First-principles data

rhombohedral MgIn2VO6 (R3, No. 146) was studied in r²SCAN, where its lattice parameter a equals 5.270 Å and its unit-cell parameter c equals 13.94 Å.
Within HSE, Te substituting for Mg in MgAl2O4 spinel (Fd-3m) (1 in 8) is found to have a lattice parameter a of 8.162 Å, a ⟨d⟩ from the doped site to its 4 NNs of 2.217 Å and an atomic volume change ΔΩ/Ω0 of 3.135 %.
The point defect Lu_{Y} in orthorhombic Y2Co3ZnGe4 (C222, No. 21) (1/6 substitution) was studied in r²SCAN, where its lattice parameter a equals 5.723 Å, its unit-cell edge length b equals 5.724 Å, its unit-cell parameter c equals 9.879 Å, its ⟨d⟩ from the doped site to its 17 NNs equals 3.152 Å and its atomic volume change ΔΩ/Ω0 equals -0.522 %.
Ru substituting for Ga in Ti2GaN (P63/mmc) (1 in 8) was studied in r²SCAN, where its lattice parameter a equals 2.994 Å, its unit-cell parameter c equals 13.22 Å, its ⟨d⟩ from the doped site to its 12 NNs equals 2.861 Å and its atomic volume change ΔΩ/Ω0 equals -0.538 %.
The point defect Se_{Bi} in monoclinic IrAgBi2O8 (P2/m, No. 10) (1/4 substitution) was studied in r²SCAN, where its lattice parameter a equals 4.734 Å, its unit-cell edge length b equals 6.888 Å, its unit-cell parameter c equals 4.836 Å, its ⟨d⟩ from the doped site to its 6 NNs equals 2.112 Å and its atomic volume change ΔΩ/Ω0 equals -0.548 %.
Within r²SCAN, trigonal Hf2ZrTiN4 (P3m1, No. 156) is found to have a lattice parameter a of 3.107 Å, a unit-cell parameter c of 10.74 Å, a calculated density of 10.21 g/cm³, an average nearest-neighbor distance of 2.228 Å and a shortest interatomic distance d_min of 2.189 Å.
Within r²SCAN, In substituting for Cd in Ra2CdBi2 (C2/c) (1 in 6) is found to have a lattice parameter a of 10.71 Å, a unit-cell edge length b of 15.06 Å, a unit-cell parameter c of 7.487 Å, a ⟨d⟩ from the doped site to its 4 NNs of 3.068 Å and an atomic volume change ΔΩ/Ω0 of 0.531 %.
Within r²SCAN, the point defect As_{S} in rhombohedral Zn4SSe2Te (R3m, No. 160) (1/4 substitution) is found to have a lattice parameter a of 4.031 Å, a unit-cell parameter c of 40.01 Å, a ⟨d⟩ from the doped site to its 4 NNs of 2.389 Å and an atomic volume change ΔΩ/Ω0 of 0.574 %.
Au substituting for V in Mg3V2O8 (Cmce) (1 in 4) was studied in GGA-PBEsol, where its lattice parameter a equals 6.174 Å, its unit-cell edge length b equals 11.62 Å, its unit-cell parameter c equals 8.189 Å, its ⟨d⟩ from the doped site to its 4 NNs equals 1.958 Å and its atomic volume change ΔΩ/Ω0 equals 2.486 %.
S substituting for I (4-fold site) in BaI2 (P31m) (1 in 18) was studied in r²SCAN, where its lattice parameter a equals 9.184 Å, its unit-cell parameter c equals 5.198 Å, its ⟨d⟩ from the doped site to its 4 NNs equals 3.198 Å and its atomic volume change ΔΩ/Ω0 equals -1.821 %.
The point defect Zn_{Fe} in cubic HfTaFe4 (F-43m, No. 216) (1/16 substitution) was studied in r²SCAN, where its lattice parameter a equals 6.943 Å, its ⟨d⟩ from the doped site to its 6 NNs equals 2.500 Å and its atomic volume change ΔΩ/Ω0 equals 0.462 %.
Al4TeSe2S (P3m1) was studied in rev-vdW-DF2, where its lattice parameter a equals 3.801 Å and its unit-cell parameter c equals 16.48 Å.
monoclinic Au4AgIn (P2/m, No. 10) was studied in r²SCAN, where its lattice parameter a equals 4.240 Å, its unit-cell edge length b equals 4.281 Å, its unit-cell parameter c equals 6.337 Å, its calculated density equals 15.48 g/cm³, its average nearest-neighbor distance equals 2.898 Å and its mean In–neighbor distance (12 nearest neighbors) equals 2.943 Å.
Within r²SCAN, the point defect B_{C} (site 3 of 4) in tetragonal HfTa5C6 (P4/mmm, No. 123) (1/24 substitution) is found to have a lattice parameter a of 3.178 Å, a unit-cell parameter c of 13.48 Å, a ⟨d⟩ from the doped site to its 6 NNs of 2.263 Å and an atomic volume change ΔΩ/Ω0 of 0.379 %.
monoclinic Cu2CdGeS3Te (Cm, No. 8) was studied in HSE, where its lattice parameter a equals 8.087 Å, its unit-cell edge length b equals 8.003 Å, its unit-cell parameter c equals 6.718 Å, its calculated density equals 5.037 g/cm³, its average nearest-neighbor distance equals 2.348 Å and its lattice angle β of the conventional cell equals 125.6 deg.
Within r²SCAN, Ruddlesden–Popper Sr3V2O7 (I4/mmm) is found to have a lattice parameter a of 3.809 Å and a unit-cell parameter c of 20.28 Å. In experiments on it, a = 3.839, c = 20.262 Å (single crystal, single-crystal diffraction).